Calculated properties

Crystal & Symmetry & Case & expt. & Method & Result \\
\hline
monoclinic molybdenum platinum telluride MoPt₂Te₆ & C2/m & - & - & PBEsol+DMFT & largest screened d-shell local moment in the paramagnetic phase 2.398 μ_B; largest unscreened (instantaneous) d-shell local moment 2.793 μ_B \\
tetragonal CsAuBr₂I & I4/mmm & - & - & r2SCAN & enthalpy of formation -1.09 eV per atom \\
SnGe3Si6 & R3m & - & - & PBEsol & theoretical VBM–CBM gap 0.00 eV \\
TiBi2Sb & Cmc21 & - & - & BEEF-vdW & DOS near E_F (about ±0.2 eV) 0.563 states/eV per atom \\
monoclinic hafnium ruthenium nitride HfRu₃N₄ & C2/m & - & - & PET-MAD-S 1.6 (machine-learned potential) & enthalpy of formation -0.17 eV per atom \\
V2Ta4C3N3 & P3m1 & on the lattice of V2W4C3N3 & - & PBEsol & DOS near E_F (about ±0.4 eV) 0.542 states/eV per atom; Hill-averaged shear modulus G_H 219.0 GPa; isotropic Young's modulus in the Voigt–Reuss–Hill (VRH) scheme 556.2 GPa; c11 688.0 GPa; c12 280.4 GPa; c13 195.0 GPa \\
orthorhombic iron cobalt nickel germanide Fe₂CoNiGe₈ & Immm & +1.6% biaxial strain in the (010) plane, other dimensions held & - & AM05 & DOS near E_F (about ±0.4 eV) 0.410 states/eV per atom; spin polarization around the Fermi energy 18.12 %; largest atomic spin magnetic moment 0.668 μ_B \\
hexagonal titanium telluride TiTe₂ & P6₃mc & - & TiTe2 (P-3m1): band gap = 0 eV (metallic, no gap) & rSCAN & theoretical VBM–CBM gap 0.00 eV \\